Computed values

tetragonal AlB2Co5Zr2 (P4/mbm, No. 127) by r2SCAN meta-GGA => magnetic moment 0.16 μB/atom
hexagonal PZr, (10-11) facet by r2SCAN meta-GGA => surface energy 1.59 J/m2
hexagonal Ba3CaO9Ru2 (P6_3/mmc, No. 194) by r2SCAN meta-GGA => density 6.01 g/cm³, energy above competing phases -73 meV/atom, cohesive energy 5.47 eV/atom
monoclinic COTi3 (C2/c, No. 15) by r2SCAN meta-GGA => bulk modulus 187 GPa
tetragonal AlCsS2 (I4/mcm, No. 140) by HSE06 hybrid DFT => calculated least direct gap 4.48 eV
monoclinic Ge2MoO6 (C2/c, No. 15) by r2SCAN+U => formation energy -1.85 eV/atom
MgTi4N5 (Immm) by r2SCAN meta-GGA => formation energy -1.80 eV/atom
CaCu3Ni4O12 (Im-3), (110) surface by r2SCAN meta-GGA => surface energy 1.26 J/m2
orthorhombic MnPt5 (Cmmm, No. 65), transition: Curie by r2SCAN linear response => Curie-Weiss temperature by linear response 222 K
O2PdRh delafossite by the RPA on formation and cohesion (on r2SCAN's orbitals) => cohesive energy by the RPA 4.21 eV per atom, formation energy by the RPA -0.67 eV per atom
SrCaSi (Pnma) by r2SCAN meta-GGA => volume 30.3 Å³/atom [experiment: volume 30.63 Å³/atom (diffraction)]
orthorhombic B2CoTa2 (Immm, No. 71) by r2SCAN meta-GGA (remark: with spin-orbit coupling) => energy above competing phases 31 meV/atom
orthorhombic BaFS (Cmce, No. 64) by r2SCAN meta-GGA => shear modulus 20 GPa, Young's modulus 53 GPa
Hg3MnS4 (R3m) by HSE06 hybrid DFT => magnetic moment 0.00 μB/atom
thortveitite-type In2O7Si2 by HSE06 hybrid DFT => calculated band gap 4.75 eV
cubic Co16Sc6Si7 (Fm-3m, No. 225) by r2SCAN meta-GGA => magnetic moment 0.00 μB/atom
tetragonal B2Co9Ge4 (I-42m, No. 121) by r2SCAN meta-GGA => volume 10.7 Å³/atom
orthorhombic GeNi2P (Pbcm, No. 57), (1 1 1) facet, treated as non-magnetic by r2SCAN meta-GGA => surface energy 1.24 J/m2
monoclinic S6Sb3Y (P2_1/m, No. 11), (2 0 1) facet by r2SCAN meta-GGA (remark: perhaps lowered by a distortion) => surface energy 0.18 J/m2
Al2CS (P-3m1) by r2SCAN meta-GGA => volume 15.9 Å³/atom
cubic B6Co21Sn2 (Fm-3m, No. 225) by DFT (PBEsol) => density 9.02 g/cm³, energy above competing phases 2 meV/atom, states at Fermi level 1.20 per eV per atom
full-Heusler MnPbRh2, (3 3 1) facet by r2SCAN meta-GGA => surface energy 1.37 J/m2
MnCoB3 (Cmcm), (111) surface by r2SCAN meta-GGA => surface energy 2.02 J/m2
Co2GeP (P21/c) by r2SCAN meta-GGA => formation energy -0.38 eV/atom